N2 O1 Ti2 (#1), neutral missing O atom (V_O) (site 1 of 3), supercell size: 30 atoms by r²SCANh => calculated largest gap near E_F 1.289 eV, calculated HOMO-LUMO energy gap ΔE_HL 0.542 eV
Ga1 In2 P3 (#8), neutral missing In atom (V_In) (site 3 of 4), supercell size: 36 atoms by HSE06 => calculated largest gap near E_F 1.308 eV, calculated HOMO-LUMO energy gap ΔE_HL 0.000 eV
As2 Ba2 Mg1 (#72), As-site Se (Se_As), sublattice concentration 1/12 by r2SCAN => calculated largest gap near E_F 1.035 eV, calculated HOMO-LUMO energy gap ΔE_HL 0.000 eV
Ac1 C1 F1 N2 (#11), neutral interstitial C (C_i), supercell size: 40 atoms by HSE06 => calculated largest gap near E_F 1.871 eV, calculated HOMO-LUMO energy gap ΔE_HL 1.871 eV, net spin magnetic moment per cell 2 Bohr magnetons, largest on-site spin moment 0.298 Bohr magnetons
scheelite lutetium vanadate, Lu-site Ti (Ti_Lu), sublattice concentration 1/4 by DD-r²SCANH (remark: doubtful) => calculated largest gap near E_F 2.521 eV; vs experimental value: undoped LuVO4 (I41/amd): band gap 3.79 eV (normal-incidence reflectance maximum)
GeSb2Te4 (R3m), Zn substituting for Ge, 1 in 4 by HSE06 => calculated largest gap near E_F 0.675 eV, calculated HOMO-LUMO energy gap ΔE_HL 0.675 eV
Sr2SnO4 (P42/ncm), Bi substituting for Sr, 1 in 8 by optB86b-vdW => calculated largest gap near E_F 2.503 eV, calculated HOMO-LUMO energy gap ΔE_HL 0.000 eV; vs experimental value: undoped Sr2SnO4 (Cmce): optical gap 4.6 eV (roughly, at an unstated temperature, by optical absorption)
Cl1 F3 Pd1 Rb2 (#38), neutral interstitial Pd (Pd_i), supercell size: 28 atoms by HSE06 (remark: doubtful) => calculated largest gap near E_F 1.832 eV